Simulation summary

Within PET-OMAD-S (machine-learned potential), orthorhombic Ti3WSi4 (Pmmm, orthorhombic) is found to have a V/N of 14.3 Å³ per atom.

rhombohedral ScBiO3 (R3c, rhombohedral) was studied in PBEsol, where its formation energy equals -2.42 eV per atom.

15R-ZnS was studied in WC, where its formation energy equals -0.76 eV per atom. When ZnS (phase not stated) is measured, the formation enthalpy is -202.9 kJ/mol (298 K).

SrNi2Nb2O9 (Aea2) was studied in PBE+U, where its length of lattice vector a equals 5.674 Å, its lattice constant b equals 26.53 Å and its cell length c equals 5.544 Å.

Within LDA, rhombohedral GeBi2Te4 (R-3m, rhombohedral) (+1% (0001) biaxial strain) is found to have a V/N of 31.3 Å³ per atom. Measurements on unstrained GeBi2Te4 (R-3m) find a volume of 29.61 Å³/atom (diffraction).

Within PBEsol, orthorhombic CsNbO3 (Amm2, orthorhombic) (remark: without LO-TO splitting) is found to have an ω_max(Γ) of 827 cm⁻¹.

trigonal ordered Sn0.25Si0.75O2 (P3m1, trigonal) was studied in r²SCAN, where its average electron effective mass equals 0.79 m₀.

Within HSE06, cubic Gd2CoTiO6 (Fm-3m, cubic) (remark: doubtful: the run may have ended in a false, metastable or unconverged electronic or spin state) is found to have a magnetic moment of 1.50 Bohr magnetons per atom.

rhombohedral Ga2NP (R3m, rhombohedral) (pressure: 3 GPa) was studied in BLYP, where its V/N equals 16.7 Å³ per atom.

Within EAM (force field), tetragonal Fe2Co3Ni3 (P4mm, tetragonal) (-1.5% (001) biaxial strain) is found to have an E_strained − E_unstrained of 2.092 meV atom⁻¹ and an average of the two in-plane principal stresses (tension taken as positive) of -2.271 GPa.

monoclinic GaAl5P6 (Cm, monoclinic) (uniaxial strain ∥ [010]: -1.6%) was studied in LDA, where its hole effective mass (harmonic mean over directions) equals 0.305 m₀.

orthorhombic ZrSi2O6 (C222, orthorhombic) (-2.4% (001) biaxial strain) was studied in LDA, where its V/N equals 16.6 Å³ per atom.